NbW3Mo (Fmm2) | OFR2 | N(E) within ~0.2 eV of E_F 0.443 states/eV per atom
PdSn3 (Cmce) | DFT-PBEsol | atomic volume 22.3 Å³ per atom [observed: volume = 22.60 Å³/atom (diffraction)]
TiSn2PtS8 (Cm) | rev-vdW-DF2 | atomic volume 20.9 Å³ per atom
Ta3Cr5 (Cmmm, orthorhombic), -1.5% uniaxial strain along [010] | PET-OMAD-S (machine-learned potential) | total energy per atom referenced to zero strain 1.438 meV/atom | uniaxial stress (+ tensile, − compressive) -2.305 GPa
L10 NiFe | DFT-r2SCAN | atomic volume 11.2 Å³ per atom [observed: volume = 11.49 Å³/atom (diffraction)]
FeNi9Cu2 (P4/mmm, tetragonal), +2.4% uniaxial strain along [001], other dimensions held | DFT-r2SCAN | N(E) within ~0.4 eV of E_F 0.917 states/eV per atom | degree of spin polarisation around E_F -65.47 % | maximum local spin moment 3.154 Bohr magnetons | total energy per atom referenced to zero strain 4.502 meV/atom | uniaxial stress (+ tensile, − compressive) 5.883 GPa
CuC2N3 (Pnma, orthorhombic), +1% biaxial strain in the (001) plane | DFT-PBEsol | total energy per atom referenced to zero strain -0.074 meV/atom | mean in-plane stress (negative in compression) 0.244 GPa
SrAgCl6 (R-3m) | SevenNet-0 (machine-learned potential) (remark: without LO-TO splitting) | highest Γ-point phonon frequency 256 cm-1
Sr2Se3 (P-1) | DFT-PBEsol | Debye temperature (elastic) 203.2 K
VWIn (P3m1, trigonal) | MACE-MPA-0 (machine-learned potential) | G_VRH 52.90 GPa | Young's modulus E in the Hill approximation 144.7 GPa | elastic tensor component C11 263.5 GPa | elastic tensor component C12 147.1 GPa | elastic tensor component C13 131.4 GPa | elastic tensor component C33 297.9 GPa
PtNi2Ge4 (R-3m, rhombohedral), -1.2% biaxial strain in the (0001) plane | DFT (LDA) | N(E) within ~0.2 eV of E_F 0.331 states/eV per atom | total energy per atom referenced to zero strain 3.965 meV/atom | mean in-plane stress (negative in compression) -3.650 GPa
Ga3Al3P4As2 (P3m1) | DFT-PBEsol | elastic tensor component C13 40.09 GPa | elastic tensor component C33 161.5 GPa | elastic tensor component C44 40.64 GPa | Poisson's ratio ν_H in the Hill approximation 0.257 | empirical Vickers hardness estimate 7.006 GPa | polycrystalline longitudinal sound velocity 6.196 km s⁻¹